a learned potential, quasi-harmonic to first order, on a structure that the potential relaxed and DFT didn't gives rhombohedral Tl₃BiTe₃ (R3c, #161) a mean linear thermal expansion at 300 K by a learned potential of 19.9 10⁻⁶/K, a mean Grüneisen parameter at 300 K by a learned potential of 1.36, a thermal pressure coefficient at 300 K by a learned potential of 1.70 MPa/K, a thermal expansion along a at 300 K by a learned potential of 22.8 10⁻⁶/K, a thermal expansion along b at 300 K by a learned potential of 22.8 10⁻⁶/K and a thermal expansion along c at 300 K by a learned potential of 14.1 10⁻⁶/K. a learned potential, quasi-harmonic to first order, on a structure that the potential relaxed and DFT didn't predicts that MoCoB4 (P-6m2) has a mean linear thermal expansion at 300 K by a learned potential of 5.1 10⁻⁶/K, a mean linear thermal expansion from 300 to 1000 K by a learned potential of 7.0 10⁻⁶/K, a mean Grüneisen parameter at 300 K by a learned potential of 1.27, a thermal pressure coefficient at 300 K by a learned potential of 3.99 MPa/K, a thermal expansion along a at 300 K by a learned potential of 5.4 10⁻⁶/K and a thermal expansion along b at 300 K by a learned potential of 5.4 10⁻⁶/K. Measurements on Li2TiO3 (alloy, Fm-3m) find a linear thermal expansion coefficient of 21.7 10⁻⁶/K (300 to 1000 K, linear fit of cell volume against temperature). a learned potential, quasi-harmonic to first order, on a structure that the potential relaxed and DFT didn't gives β-lithium metatitanate a mean linear thermal expansion at 300 K by a learned potential of 21.1 10⁻⁶/K, a mean Grüneisen parameter at 300 K by a learned potential of 2.03 and a thermal pressure coefficient at 300 K by a learned potential of 7.10 MPa/K. a learned potential, quasi-harmonic to first order, on a structure that the potential relaxed and DFT didn't gives hexagonal Zr₅BBi₃ (P6₃/mcm, #193) a mean linear thermal expansion at 300 K by a learned potential of 9.8 10⁻⁶/K, a mean linear thermal expansion from 300 to 1000 K by a learned potential of 10.2 10⁻⁶/K, a mean Grüneisen parameter at 300 K by a learned potential of 1.79, a thermal pressure coefficient at 300 K by a learned potential of 3.31 MPa/K, a thermal expansion along a at 300 K by a learned potential of 8.7 10⁻⁶/K and a thermal expansion along b at 300 K by a learned potential of 8.7 10⁻⁶/K.